r2SCAN gives Cd2HgZnTeSe2S (Pm) a mean electron mass of 0.07 electron masses.
DD-r2SCANH gives CsKH2 (R3m) a calculated smallest direct gap of 5.288 eV.
Tersoff (force field) gives zinc-blende GaN (F-43m) (+1.5% shear strain between [110] and [001]) an energy relative to the unstrained cell of 1.026 meV/atom and a shear stress of 1.928 GPa.
r2SCAN gives ε-FeSi-type nickel monosilicide (remark: without LO-TO splitting) a top optical phonon of 388 cm⁻¹. When NiSi (Pnma) is measured, the highest zone-centre phonon is 398 cm⁻¹ (film, Raman scattering at room temperature).